Computed values

- benitoite-type barium zirconium trisilicate, -3% biaxial strain in the (0001) plane: PBE calculated lowest direct band-gap energy E_dir 4.977 eV
- In2GaAlO6 (R3), +1.5% biaxial strain in the (11-20) plane: HSE06@PBE calculated lowest direct band-gap energy E_dir 3.722 eV
- BiNaO2 (No. 15): HSE06 calculated lowest direct band-gap energy E_dir 2.015 eV
- PbSc2B2O7 (R32): r2SCAN+rVV10 calculated lowest direct band-gap energy E_dir 4.535 eV
- ordered In0.5Ga0.5N (No. 59): PBEsol calculated lowest direct band-gap energy E_dir 0.414 eV [measured: In0.5Ga0.5N (alloy, wurtzite, P63mc): band gap 1.75 eV (film, 295 K, optical absorption)]
- wurtzite lithium bromide, -4.5% uniaxial strain along [1-100]: GW (G0W0 from PBE) calculated lowest direct band-gap energy E_dir 7.322 eV [measured: unstrained LiBr (Fm-3m): band gap 7.9 eV]
- Ga6P5As (P3m1): GW (G0W0 from PBE) calculated lowest direct band-gap energy E_dir 2.092 eV
- GaInAl2O6 (No. 146), at 6 GPa: HSE06@PBE calculated lowest direct band-gap energy E_dir 5.340 eV
- LaYLu2O6 (Pm), +2% uniaxial strain along [100]: HSE06@PBE calculated lowest direct band-gap energy E_dir 5.349 eV
- SnTi2O6 (No. 21): HSE06 calculated lowest direct band-gap energy E_dir 5.016 eV
- Al2LuLaO6 (No. 164): AM05 calculated lowest direct band-gap energy E_dir 3.663 eV
- Na2O6BrCl (No. 8): PBE0@PBE (remark: doubtful: differences from other cells or methods may come from unequal k-meshes, smearings or other settings) calculated lowest direct band-gap energy E_dir 5.991 eV
- LiGaO2 (Pna21): PBE calculated lowest direct band-gap energy E_dir 3.241 eV [measured: band gap 5.6 eV (powder, optical band gap)]
- SnSb2S2Te2, sheet, +1% biaxial strain in its plane: HSE06@PBE calculated lowest direct band-gap energy E_dir 0.624 eV
- YAl2BN4 (Cm), at 6 GPa: revPBE calculated lowest direct band-gap energy E_dir 2.062 eV
- rhombohedral bismuth triselenide (No. 166): PBE+D3(BJ) calculated lowest direct band-gap energy E_dir 0.156 eV [measured: band gap 0.27 eV (tetradymite, 298 K)]
- As2Sb2SeTe5 (No. 6): LDA (remark: doubtful: the k-points may have missed a band edge, or a crossing of bands) calculated lowest direct band-gap energy E_dir 0.271 eV
- ZnBa2Sb2 (No. 72): PBE+D4 calculated lowest direct band-gap energy E_dir 0.434 eV
- ordered GaSe0.625S0.375 (No. 156), -0.5% biaxial strain in the (0001) plane: LDA calculated lowest direct band-gap energy E_dir 1.053 eV
- 2D layered caesium antimony iodide, +0.8% biaxial strain in the (0001) plane: HSE06@PBE calculated lowest direct band-gap energy E_dir 2.036 eV
- Sn5ZnO6 (No. 99): HSE06@PBE (remark: doubtful: the k-points may have missed a band edge, or a crossing of bands) calculated lowest direct band-gap energy E_dir 2.152 eV
- NbTaBi2O8 (No. 6), +3% uniaxial strain along [100]: revPBE calculated lowest direct band-gap energy E_dir 2.622 eV
- Hf2TiSiO8 (Cmm2): HSE06 calculated lowest direct band-gap energy E_dir 3.666 eV
- Zr4SSe6Te (No. 156): GFN1-xTB (tight binding) (remark: doubtful: it relaxed to a cell whose proportions differ from the given one's by over 8%) calculated lowest direct band-gap energy E_dir 0.018 eV
- Cu2HOI (No. 62), at 8 GPa: HSE06 calculated lowest direct band-gap energy E_dir 2.217 eV
- 10H-carborundum (No. 156), +1.2% biaxial strain in the (0001) plane: GFN1-xTB (tight binding) calculated lowest direct band-gap energy E_dir 2.998 eV [measured: unstrained SiC (3C, F-43m): smallest direct gap 6.0 eV (298 K)]
- Ge3Br2I4 (No. 164), +2% biaxial strain in the (0001) plane: GW (G0W0 from PBEsol) calculated lowest direct band-gap energy E_dir 2.188 eV
- tantalum(V) oxide (Ta2O5) (No. 139), at 2.5 GPa: HSE06@PBE calculated lowest direct band-gap energy E_dir 3.508 eV [measured: Ta2O5 (Amm2) at ambient pressure: band gap 4.0 eV (powder, diffuse reflectance)]
- ordered Si0.5Ge0.5 (No. 164), +1.5% biaxial strain in the (0001) plane: LAK calculated lowest direct band-gap energy E_dir 0.639 eV
- MoZrS4, isolated sheet, +1.2% biaxial strain in its plane: PBE (remark: doubtful: the gap is so narrow that the bands may be crossed or inverted) calculated lowest direct band-gap energy E_dir 0.233 eV
- AlBN2 (No. 156), -3% uniaxial strain along [11-20], other dimensions held: PBEsol calculated lowest direct band-gap energy E_dir 4.987 eV
- ScLuAl2O6 (I-42m): PBEsol calculated lowest direct band-gap energy E_dir 2.996 eV